DFT results

Crystal	Space group	System	Functional	Remark	Result	measured
Pb3O4	P4_2/mbc	-	DD-RSH-CAM	-	calculated maximum gap around the Fermi energy 2.794 eV; calculated E_gap (HOMO-LUMO) 2.794 eV	band gap 2.1 eV (powder, optical)
Al8As3Sb5	Pm	neutral As-on-Sb antisite (site 1 of 4), 64-atom cell	DD-RSH-CAM	-	calculated maximum gap around the Fermi energy 1.509 eV; calculated E_gap (HOMO-LUMO) 1.509 eV	-
thortveitite-type In2Ge2O7	C2/m	silver incorporated on the indium sublattice, 1-in-6 replacement	GW (G0W0@r2SCAN)	doubtful	calculated maximum gap around the Fermi energy 1.977 eV	undoped In2Ge2O7 (C2/m): band gap 4.43 eV
Ba2Sc2O5	C2/c	-	B3PW91	-	calculated maximum gap around the Fermi energy 5.158 eV; calculated E_gap (HOMO-LUMO) 5.158 eV	-
BaFe2F8	C2	chlorine incorporated on the fluorine sublattice (site 2 of 4), 1-in-24 replacement	r2SCAN+rVV10	-	calculated maximum gap around the Fermi energy 2.303 eV; calculated E_gap (HOMO-LUMO) 2.303 eV	-
MgCdZnO3	P-4m2	neutral vacant oxygen site (next to 2 Cd and 2 Zn), calculated in a cell of 48 atoms	HSE06	-	calculated maximum gap around the Fermi energy 1.563 eV; calculated E_gap (HOMO-LUMO) 1.563 eV	-
MgTlO6I	P312	neutral helium interstitial defect, calculated in a cell of 27 atoms	mBJ	-	calculated maximum gap around the Fermi energy 2.185 eV; calculated E_gap (HOMO-LUMO) 2.185 eV	-
AgAlSe2	P4_2/m	cadmium incorporated on the aluminum sublattice, 1-in-8 replacement	HSE06	-	calculated maximum gap around the Fermi energy 3.056 eV; calculated E_gap (HOMO-LUMO) 0.000 eV	undoped AgAlSe2 (chalcopyrite, I-42d): band gap 2.55 eV
spinel Ni2GeO4	-	chromium incorporated on the germanium sublattice, 1-in-4 replacement	r2SCAN0	-	calculated maximum gap around the Fermi energy 3.911 eV; calculated E_gap (HOMO-LUMO) 3.911 eV; total magnetic moment per cell 18 Bohr magnetons; maximum spin magnetic moment on a single atom 1.845 Bohr magnetons	-
In2Ga2PAs3	P3m1	-	HSE06	-	calculated maximum gap around the Fermi energy 0.552 eV; calculated E_gap (HOMO-LUMO) 0.552 eV	-
Ba2MnS3	Pnma	neutral vacant barium site (10-fold site), calculated in a cell of 48 atoms	B3LYP	not the ground state	calculated maximum gap around the Fermi energy 1.816 eV; total magnetic moment per cell 38 Bohr magnetons; maximum spin magnetic moment on a single atom 4.337 Bohr magnetons	-
CaFeTeO6	P312	-	r2SCAN0	doubtful: the run may have ended in a false, metastable or unconverged electronic or spin state	calculated maximum gap around the Fermi energy 3.523 eV; calculated E_gap (HOMO-LUMO) 3.523 eV; maximum spin magnetic moment on a single atom 2.083 Bohr magnetons	-
K2PbSn2Se4	C2/m	-	r²SCAN	-	calculated maximum gap around the Fermi energy 0.914 eV; calculated E_gap (HOMO-LUMO) 0.914 eV	-
SrCu2SiS4	I-42m	germanium incorporated on the silicon sublattice, 1-in-4 replacement	PBEsol	-	calculated maximum gap around the Fermi energy 1.025 eV; calculated E_gap (HOMO-LUMO) 1.025 eV	undoped SrCu2SiS4 (P3121): band gap 3.04 eV (powder, 295 K, diffuse reflectance)
Hf3S3Se2Te	-	neutral vacant sulfur site in a sheet, calculated in a cell of 36 atoms	HSEsol	-	calculated maximum gap around the Fermi energy 1.245 eV; maximum spin magnetic moment on a single atom 0.000 Bohr magnetons	-
CdAl2S3Se	P1	-	r²SCAN	-	calculated maximum gap around the Fermi energy 3.063 eV; calculated E_gap (HOMO-LUMO) 3.063 eV	-
ordered In0.5Ga0.5S0.25Se0.75	Pm	-	DD-RSH-CAM	-	calculated maximum gap around the Fermi energy 1.784 eV; calculated E_gap (HOMO-LUMO) 1.784 eV	-
In2GaBP4	Pm	-	GLLB-SC	-	calculated maximum gap around the Fermi energy 0.688 eV; calculated E_gap (HOMO-LUMO) 0.688 eV	-
Ca4LuB3O10	Cm	-	r2SCAN+D4	-	calculated maximum gap around the Fermi energy 5.168 eV; calculated E_gap (HOMO-LUMO) 5.168 eV	-
Zn8S5Se3	Pmm2	neutral Se vacancy (site 2 of 2), 32-atom cell	r2SCAN+rVV10+SOC	-	calculated maximum gap around the Fermi energy 1.927 eV; calculated E_gap (HOMO-LUMO) 1.927 eV	-
Ba4PBiO	I4mm	neutral vacant phosphorus site, calculated in a cell of 35 atoms	r²SCAN	-	calculated maximum gap around the Fermi energy 0.451 eV; calculated E_gap (HOMO-LUMO) 0.000 eV	-
KTlO2	R-3m	indium incorporated on the thallium sublattice, 1-in-13 replacement	PBE0	-	calculated maximum gap around the Fermi energy 2.932 eV; calculated E_gap (HOMO-LUMO) 2.932 eV	-
B2AsP	P-4m2	neutral vacant arsenic site, calculated in a cell of 32 atoms	r²SCAN	-	calculated maximum gap around the Fermi energy 0.432 eV; calculated E_gap (HOMO-LUMO) 0.000 eV	-
ZrSn4S4Se6	P3m1	neutral Zr-on-Sn antisite (site 3 of 4), 45-atom cell	DD-r2SCANH	-	calculated maximum gap around the Fermi energy 1.238 eV; calculated E_gap (HOMO-LUMO) 1.238 eV	-